Ca2AuCu [Amm2] was studied in PBEsol, where its atomic volume equals 24 A^3/atom. FrK2I2Br [Cm] (on the lattice of FrRb2I2Br) was studied in HSE06, where its calculated min. direct gap equals 4.489 eV. SrRu2As2 [I4/mmm] was studied in HSE06 (remark: without LO-TO splitting), where its highest optical phonon frequency at Γ equals 289 cm⁻¹. Within r²SCAN+SOC, Ba2CuPdSn6 [Amm2] is found to have a ΔE_f of -0.6 eV atom⁻¹. rutile RuO2 (+3% biaxial strain in the (110) plane) was studied in MS1, where its atomic volume equals 11 A^3/atom. As measured, unstrained RuO2 (P42/mnm) has a volume of 10.46 Å³/atom (diffraction). Within PBEsol, Mg2NbPd3 [P4/mmm] (-1% biaxial strain in the (100) plane) (remark: without LO-TO splitting) is found to have a highest optical phonon frequency at Γ of 302 cm⁻¹. Within r2SCAN, Ta2Mo3C2N3 [P3m1] is found to have a ΔE_f of -0.6 eV atom⁻¹. FrGaO2 [I-42d] was studied in r²SCAN+D3(BJ)-ATM, where its calculated min. direct gap equals 3.613 eV. Within TASK, Cs2SrCdBi2 [P-4m2] is found to have a hole conductivity effective mass (directional harmonic mean) of 0.669 m_0. Within PBEsol, NaLiSc2Te4 [I-4] is found to have a stiffness matrix element C13 of 21.24 GPa, a stiffness matrix element C33 of 21.65 GPa, a stiffness matrix element C44 of 5.39 GPa, a ν_H of 0.423, a speed of sound (longitudinal, polycrystalline) of 2.705 km s⁻¹ and a polycrystalline shear wave velocity of 0.986 km s⁻¹. ST12 Ge was studied in GFN1-xTB (tight binding), where its atomic volume equals 22 A^3/atom. In experiments on it, the volume is 20.45 Å³/atom (diffraction). Within vdW-DF3-opt1, BeCd3Te4 [I-42m] is found to have an atomic volume of 31 A^3/atom.